{"formula": "ordered As2Se0.5S0.5", "sg": "P-3m1, No. 164", "xc": "optPBE-vdW", "formation energy [eV atom⁻¹]": -0.04}
{"formula": "AlIrRhTi", "sg": "I-4m2, No. 119", "xc": "r2SCAN", "ρ [g/cc]": 10.87, "average distance from each atom to its closest neighbor [Å]": 2.648, "lattice constant a [Å]": 4.123, "c-axis length [Å]": 6.649, "mean bond length between the Al site and its 12 nearest neighbours [Å]": 2.737}
{"formula": "CuMg3O4", "sg": "R-3m, No. 166", "xc": "PBEsol", "magnetic moment [μB per atom]": 0.12}
{"formula": "BiF6Tl", "sg": "Fm-3m, No. 225", "case": "+1.2% uniaxial deformation along [001]", "xc": "GLLB-SC", "remark": "doubtful: the differences between the cells may be largely numerical noise or rounding", "CBM effective mass [m_e]": 0.50}
{"formula": "CoGeMg", "sg": "P4/nmm, No. 129", "xc": "PBEsol", "volume per atom [Å3/atom]": 15.1}
{"formula": "InMnNi2", "sg": "Fm-3m, No. 225", "experimental value": "ordered moment 3.7 μB (for Mn, 15 K, XMCD)", "xc": "PBEsol", "N(E) within ~0.2 eV of EF [states/eV per atom]": 0.667, "⟨vF⟩ [10⁵ m/s]": 4.599, "spin polarisation near the Fermi level [%]": -32.78, "maximum site-projected spin moment [μB]": 3.419}
{"formula": "BaGeO6Os", "sg": "P312, No. 149", "case": "shear strain of +3.6% between the [1-100] and [11-20] directions", "xc": "HSE06", "theoretical bandgap [eV]": 1.48}
{"formula": "Hg2Ge2SeS", "sg": "P21/m", "xc": "PBEsol", "lattice constant a [Å]": 7.101, "b-axis length [Å]": 5.472, "c-axis length [Å]": 7.385, "ρ [g/cc]": 7.703, "average distance from each atom to its closest neighbor [Å]": 2.627, "β (conventional cell) [deg]": 98.96}
{"formula": "Nb5Ti2", "sg": "C2/m, No. 12", "case": "at the lattice parameters of Ti2Mo5", "xc": "HSEsol+SOC", "theoretical bandgap [eV]": 0.00}
{"formula": "Fe2Se9SnSr3", "sg": "P-3m1, No. 164", "xc": "PBEsol", "N(E) within ~0.4 eV of EF [states/eV per atom]": 0.667, "spin polarisation near the Fermi level [%]": -5.63, "maximum site-projected spin moment [μB]": 2.202}
{"formula": "AlInN3Sc", "sg": "P3m1, No. 156", "case": "ε = +2.4% along [0001], all other strain components zero", "xc": "LAK", "theoretical direct gap Eg,dir [eV]": 1.475}
{"formula": "B6Mn2Sc", "sg": "Immm, No. 71", "case": "FM", "xc": "LAK", "magnetic moment [μB per atom]": 0.42}
{"formula": "scheelite-type BaWO4", "sg": "I41/a", "xc": "GW (G0W0@r2SCAN)", "theoretical bandgap [eV]": 7.24}
{"formula": "GaIr2Mn2SiTi2", "sg": "C222, No. 21", "case": "parallel spin alignment", "xc": "r2SCAN", "magnetic moment [μB per atom]": 0.11}
{"formula": "Se3Ta2", "sg": "P21/m, No. 11", "case": "+0.5% uniaxial deformation along [100]", "xc": "HSE06", "theoretical bandgap [eV]": 0.00}
{"formula": "BGaP2", "sg": "P3m1, No. 156", "xc": "evGW0@r2SCAN", "theoretical direct gap Eg,dir [eV]": 1.443}
{"formula": "Cs2MnF4", "sg": "I4/mmm", "xc": "PBEsol+SOC", "magnetic moment [μB per atom]": 0.00}
{"formula": "AuMnS2", "sg": "P2/c", "xc": "PET-OMat-S (machine-learned potential)", "lowest zone-centre optic mode frequency (negative when imaginary) [cm⁻¹]": 50.00}
{"formula": "Cu2PbTe3", "sg": "Imm2, No. 44", "xc": "PBEsol", "volume per atom [Å3/atom]": 28.9}
{"formula": "Fe5Ga2Sn", "sg": "I4/mmm, No. 139", "xc": "PBEsol", "N(E) within ~0.2 eV of EF [states/eV per atom]": 1.006, "spin polarisation near the Fermi level [%]": -46.58, "maximum site-projected spin moment [μB]": 2.595}
{"formula": "Ba2O6SrU", "sg": "Fm-3m, No. 225", "xc": "r2SCAN", "remark": "doubtful", "hole effective mass (harmonic mean over directions) [m_e]": 1.508}
{"formula": "ordered Cd0.5Zn0.5S0.75Te0.25", "sg": "R3m, No. 160", "xc": "r2SCAN", "formation energy [eV atom⁻¹]": -0.72}
{"formula": "YFe2N6", "sg": "P6/mmm", "xc": "SCAN+rVV10", "volume per atom [Å3/atom]": 9.5}
{"formula": "Ag2F6U", "sg": "P-62m, No. 189", "xc": "r2SCAN", "theoretical bandgap [eV]": 0.95}